- tetragonal BiF4K (space group I41/amd): HSE12s elastic stiffness constant C13 49.16 GPa, elastic stiffness constant C33 127.7 GPa, elastic stiffness constant C44 27.51 GPa, ν (Hill average) 0.322, longitudinal sound speed in the polycrystalline material 4.312 km/s, aggregate shear-wave velocity VS 2.210 km/s
- triclinic Ag2BaGeSSe3 (space group P1), +2% strain applied along the [100] axis: DFT-PBEsol (remark: without LO-TO splitting) maximum zone-center phonon frequency (no LO-TO splitting) 354 cm-1
- tetragonal AgAl3As2Te2 (space group P-4m2): PBEsol+D3(BJ) average volume per atom 25.5 Å3/atom
- SiGe9 (space group Cm): DFT-r2SCAN density 5.027 g/cc, average nearest-neighbour interatomic distance 2.434 Å, lattice parameter along the a axis 13.24 Å, b-axis lattice constant 3.995 Å, c-axis length 9.782 Å, β angle of the conventional unit cell 119.5 °
- orthorhombic B2CoMo2 (space group Immm), (001) in-plane biaxial strain of +1%: HISS calculated bandgap energy 0.00 eV
- rhombohedral As2Li4Sr (space group R-3m): DFT-HSE06 calculated bandgap energy 1.48 eV
- tetragonal Au4Li (space group I4/mmm): DFT-r2SCAN average volume per atom 16.6 Å3/atom
- MgSnSe2 (space group P3m1): SCAN average volume per atom 27.9 Å3/atom
- NbWTiC3 (space group Cm): DFT-r2SCAN calculated bandgap energy 0.00 eV
- orthorhombic AgCd2GaS2Se2 (space group Fmm2): DFT-r2SCAN density 5.171 g/cc, average nearest-neighbour interatomic distance 2.424 Å, lattice parameter along the a axis 8.395 Å, b-axis lattice constant 8.437 Å, c-axis length 11.32 Å, mean bond length at the S site for 4-fold coordination 2.495 Å
- tetragonal Ag5BrI4 (space group I4/mmm), (110) in-plane biaxial strain of +1%: DFT-r2SCAN lattice parameter along the a axis 4.301 Å, c-axis length 30.47 Å, density 6.641 g/cc, average nearest-neighbour interatomic distance 2.957 Å, distance from bromine to the closest atom in its first coordination shell 2.903 Å, largest Br–ligand distance in the first coordination shell 3.071 Å
- YNbO4 (space group P2/c), +2.4% uniaxial strain along [100]: DFT-HSE06 average volume per atom 12.3 Å3/atom [measured: unstrained YNbO4 (C2/c): volume = 12.36 Å³/atom (diffraction)]
- hexagonal Mg7Sn (space group P-6m2): BEEF-vdW average volume per atom 23.1 Å3/atom
- ikunolite (Bi4S3) (space group R-3m): PET-OMAD-S (machine-learned potential) incompressibility 40 GPa
- Rh3PtB4 (space group C222): DFT-PBEsol (remark: doubtful: it relaxed to a cell whose proportions differ from the given one's by over 8%) average volume per atom 12.9 Å3/atom
- tetragonal O4PbZr (space group I41md): DFT-HSE06 average volume per atom 13.3 Å3/atom